Simulation summary

Q: What does HSE06 give for a sheet of SnSSe (remark: doubtful)?
A: The EA is 5.10 eV.

Task: estimate the MACE-MPA-0+D3(BJ) (machine-learned potential) result for MgSiO3 (space group R32) (+1.2% uniaxial strain along [1-100]).
Answer: average volume per atom 8.8 Å^3/atom
Experiment gives unstrained MgSiO3 (Pbca) a volume of 10.42 Å³/atom (diffraction).

Task: estimate the PET-MAD-S 1.6+D3(BJ) (machine-learned potential) result for cubic BaTiO3 (space group Pm-3m).
Answer: average volume per atom 12.6 Å^3/atom
In the lab, BaTiO3 (Pm-3m) shows a volume of 12.89 Å³/atom (diffraction).

Q: What does PBE give for RhIr5Al6 (space group P4/mmm) (on the lattice of RhCo5Al6)?
A: The N(E) within ~0.4 eV of EF is 0.183 states/eV per atom.

Q: What does PET-OMat-S (machine-learned potential) give for CaZrPt6B (space group P4mm)?
A: The average volume per atom is 16.3 Å^3/atom.

Task: estimate the PBEsol result for K2TaNbO6 (space group P4/mmm) (-1% biaxial strain in the (001) plane) (remark: without LO-TO splitting).
Answer: top zone-centre optical mode 809 cm^-1

Task: estimate the GFN1-xTB (tight binding) result for WMoSe4 (space group P-6m2) (-1.2% biaxial strain in the (0001) plane) (remark: doubtful: it relaxed to a cell whose proportions differ from the given one's by over 8%).
Answer: E(ε) − E(0) 3.134 meV per atom and direction-averaged in-plane stress σip (positive for tension) -2.190 GPa

Task: estimate the PBEsol result for LuGaPAs (space group Pmm2) (-1.6% biaxial strain in the (010) plane).
Answer: average volume per atom 25.1 Å^3/atom

Task: estimate the PBE+D3(BJ) result for LuNbSe4 (space group P-6m2) (remark: without LO-TO splitting).
Answer: top zone-centre optical mode 266 cm^-1

Task: estimate the PET-OMat-S (machine-learned potential) result for ZrRu3C (space group Pm-3m) (at 2 GPa).
Answer: average volume per atom 13.6 Å^3/atom

Task: estimate the MACE-MPA-0 (machine-learned potential) result for Ta3Al5 (space group Pmmm) (+1.2% biaxial strain in the (010) plane).
Answer: average volume per atom 16.4 Å^3/atom

Q: What does PET-OMat-S (machine-learned potential) give for Pb2ZrSnO6 (space group P4mm) (-2.25% biaxial strain in the (100) plane)?
A: The E(ε) − E(0) is 12.33 meV per atom and the direction-averaged in-plane stress σip (positive for tension) is -6.383 GPa.

Task: estimate the PET-MAD-S 1.6 (machine-learned potential) result for Cd3HgZn2Te6 (space group P3m1).
Answer: ΔEf -0.50 eV per atom

Q: What does PET-OMat-S (machine-learned potential) give for ZrVHg (space group I4mm)?
A: The softest optical mode frequency at q = 0 (negative if unstable) is 78.93 cm^-1.

Q: What does PBE give for Ir3Te5Se (space group Cm) (-1.6% biaxial strain in the (010) plane)?
A: The average volume per atom is 23.3 Å^3/atom.

Task: estimate the PBEsol result for Na2Li3F5 (space group I4/mmm) (-3% biaxial strain in the (001) plane).
Answer: perpendicular strain ε⊥ along the (001) normal 1.657 %

Task: estimate the PBEsol result for Ge3Si3N8 (space group P-6) (+1% biaxial strain in the (0001) plane).
Answer: electron band mass 0.35 m₀

Q: What does PBEsol give for HfWO5 (space group C2)?
A: The theoretical Eg is 2.52 eV.

Q: What does PBEsol give for Na2PtH4 (space group I4/mmm) (+3% biaxial strain in the (100) plane, other dimensions held)?
A: The E(ε) − E(0) is 3.723 meV per atom and the direction-averaged in-plane stress σip (positive for tension) is 1.650 GPa.

Task: estimate the MACE-MPA-0 (machine-learned potential) result for Cu2GaAl2 (space group P3m1).
Answer: modulus of rigidity (Hill average) 34.98 GPa, Hill Young's modulus EH 93.65 GPa, single-crystal elastic constant C11 147.4 GPa, single-crystal elastic constant C12 85.50 GPa, single-crystal elastic constant C13 54.66 GPa and single-crystal elastic constant C33 186.9 GPa

Task: estimate the RPBE result for CaF2-type NiSi2.
Answer: N(E) within ~0.2 eV of EF 0.304 states/eV per atom and ⟨vF⟩ 6.865 10⁵ m/s

Q: What does r²SCAN+rVV10 give for ZnSnN2 (space group R3m) (+2% biaxial strain in the (0001) plane)?
A: The E(ε) − E(0) is 10.78 meV per atom and the direction-averaged in-plane stress σip (positive for tension) is 6.275 GPa.

Task: estimate the PBEsol result for PdRu3SiGe3 (space group Pm).
Answer: average volume per atom 14.5 Å^3/atom

Q: What does PBEsol give for Ru5Co4Ni (space group P4/mmm)?
A: The average volume per atom is 12.0 Å^3/atom.